Computed values

| crystal | space group | system | method | remark | result | experimental value |
|---|---|---|---|---|---|---|
| orthorhombic molybdenum pentafluoride | Pbcm, orthorhombic | - | r²SCAN+U+rVV10 | without LO-TO splitting | ω_max(Γ) 764 cm^-1 | MoF5 (C2/m): highest zone-centre phonon 762 cm⁻¹ (powder, 298 K, infrared spectroscopy) |
| tetragonal CuFe2InSe4 | I-42m, tetragonal | - | r²SCAN | - | E above hull 55 meV atom⁻¹; cohesion energy 3.65 eV/atom; density ρ 5.36 g/cm³ | - |
| CsAgTeS3 | P21/c | at 300 K | r²SCAN+rVV10 | - | lattice contribution to the thermal conductivity parallel to a 0.57 W m⁻¹ K⁻¹; lattice thermal conductivity κl in the b direction 0.63 W m⁻¹ K⁻¹; lattice thermal conductivity κl in the c direction 0.70 W m⁻¹ K⁻¹ | - |
| orthorhombic MnMoTeO6 | P21212, orthorhombic | - | r²SCAN+U+rVV10 | without LO-TO splitting | ω_max(Γ) 971 cm^-1 | - |
| tetragonal CaRu2P2 | I4/mmm, tetragonal | - | r²SCAN | - | F_vib(50 K) 45 meV atom⁻¹; F_vib(100 K) 43 meV atom⁻¹; F_vib(200 K) 31 meV atom⁻¹; F_vib(298 K) 9 meV atom⁻¹; F_vib(600 K) -98 meV atom⁻¹; F_vib(1000 K) -298 meV atom⁻¹ | - |
| rosiaite-type calcium metaantimonate | - | - | r²SCAN | - | maximum polar-mode LO frequency ωLO 707 cm^-1 | - |
| monoclinic Bi3AsTe3 | P21/m, monoclinic | CB electrons | r²SCAN + spin-orbit coupling | The undoped crystal's own electrons and holes change the coefficient by 10 μV/K or more up to 10²⁰ per cm³ at 300 K, up to 10²⁰ at 600 K and up to 10²⁰ at 900 K, and the second set's often at heavier doping and lower temperature too. Those values hang on the overlap, and on giving electrons and holes the same relaxation time. r2SCAN can close a real gap. HSE06 gives these bands no gap | thermopower at 600 K for a doping level of 1e+18 cm⁻³ -96 μV/K; thermopower at 600 K for a doping level of 1e+19 cm⁻³ -99 μV/K; thermopower at 600 K for a doping level of 1e+20 cm⁻³ -114 μV/K; thermopower at 600 K for a doping level of 1e+21 cm⁻³ -77 μV/K | - |
| trigonal AlSiTe3 | P-31m, trigonal | - | HSE06 + spin-orbit coupling | - | intrinsic a-axis thermopower at 900 K -222 μV/K; undoped c-axis Seebeck coefficient at 900 K -420 μV/K | - |
| orthorhombic Rb2NaCoF6 | Immm, orthorhombic | - | r²SCAN+U and HSE06 | - | static relative permittivity 6.2 | - |
| monoclinic Cd5(BO3)3Cl | Cm, monoclinic | - | r²SCAN | - | largest electro-optic tensor element rij 3.54 pm/V; maximum electro-optic figure of merit n³r 24.6 pm/V; maximum electro-optic figure of merit n³r/ε (ε along the field) 1.86 pm/V | - |
| Ca2Sb2S5 | P21/c | electrons | r²SCAN + spin-orbit coupling | - | thermopower at 900 K for a doping level of 1e+18 cm⁻³ -632 μV/K; thermopower at 900 K for a doping level of 1e+19 cm⁻³ -433 μV/K; thermopower at 900 K for a doping level of 1e+20 cm⁻³ -233 μV/K; thermopower at 900 K for a doping level of 1e+21 cm⁻³ -58 μV/K | - |
| monoclinic Zr2TiPd4As4 | Pm, monoclinic | - | HSE06 + spin-orbit coupling | - | ratio of electrical conductivity to relaxation time along the highest-conductivity axis at 300 K without doping 40 ×10¹⁸ per Ω m s; ratio of electrical conductivity to relaxation time along the highest-conductivity axis at 600 K without doping 40 ×10¹⁸ per Ω m s; ratio of electrical conductivity to relaxation time along the highest-conductivity axis at 900 K without doping 41 ×10¹⁸ per Ω m s; second-largest principal value of intrinsic σ/τ at 300 K 31 ×10¹⁸ per Ω m s; second-largest principal value of intrinsic σ/τ at 600 K 33 ×10¹⁸ per Ω m s; second-largest principal value of intrinsic σ/τ at 900 K 36 ×10¹⁸ per Ω m s | - |